Calculated properties

1. tetragonal Zr2SrBaO6 (space group P4/mmm): LAK effective mass of electrons 0.52 m_0
2. tetragonal AlCu2Ag2 (space group I4mm), -2.4% equibiaxial strain in (001): DFT-PBEsol strain perpendicular to the (001) plane 4.484 %
3. BiSbTe3 (space group Cm): PET-OMat-S+D3(BJ) (machine-learned potential) lowest optical-branch frequency at the BZ center (negative for an imaginary mode) 41.10 cm^-1
4. PbCd4Se5 (space group Imm2), +1.5% biaxial strain in the (010) plane, other dimensions held: HSE06@PBE calculated band gap 1.61 eV
5. rhombohedral GeSi4C5 (space group R3m), external pressure of 3 GPa: rev-vdW-DF2 volumetric change -2.119 %
6. rhombohedral GaIn2BiO6 (space group R3): MACE-MPA-0 (machine-learned potential) lowest optical-branch frequency at the BZ center (negative for an imaginary mode) 101.2 cm^-1
7. monoclinic PtTiS2Se2 (space group Pm): SevenNet-l3i5+D3(BJ) (machine-learned potential) (remark: without LO-TO splitting) highest optical phonon frequency at Γ 315 cm^-1
8. beta-magnesium diphosphate (space group C2/m), -1.6% equibiaxial strain in (001): PBE0@PBE calculated band gap 8.45 eV
9. orthorhombic Sn3Cu6Ag6Sb (space group Pmm2), -3% equibiaxial strain in (001): DFT-PBEsol a-axis length 4.376 Å, unit-cell parameter b 5.609 Å, lattice parameter c 10.46 Å, crystal density 9.743 g/cc, average nearest-neighbor distance 2.716 Å, shortest Ag–neighbor distance in the first coordination shell 2.679 Å
10. monoclinic InGa2YN4 (space group P2/m): DFT-PBEsol volume per atom 11.4 Å³ per atom
11. A15 SnV3, +1.5% equibiaxial strain in (001): DFT-PBE crystal density 7.284 g/cc, average nearest-neighbor distance 2.512 Å, shortest V–neighbor distance in the first coordination shell 2.421 Å, longest V–neighbour distance in the first coordination sphere 3.089 Å, strain perpendicular to the (001) plane -1.712 %
12. calcite-type vanadium borate, +2.4% equibiaxial strain in (0001): DFT-PBE density of states within about 0.2 eV of the Fermi energy 0.417 states/eV per atom, spin polarization near the Fermi level 100 %, maximum spin magnetic moment on a single atom 1.918 μ_B
13. orthorhombic FeBaF4 (space group Cmc2_1), magnetic ordering: ferromagnetic: WC volume per atom 14.9 Å³ per atom [measured: FeBaF4 (Cmc21): volume 15.33 Å³/atom (diffraction)]
14. D022 NbAl3 (space group I4/mmm), +1.5% biaxial strain in the (001) plane: MS2 volume per atom 16.2 Å³ per atom
15. monoclinic AlGa2PAs2 (space group Pm): HSE06+D3(BJ) calculated band gap 2.10 eV
16. rock-salt SmO, external pressure of 12 GPa: LAK volume per atom 15.2 Å³ per atom [measured: SmO (Fm-3m) at ambient pressure: volume 15.52 Å³/atom (diffraction)]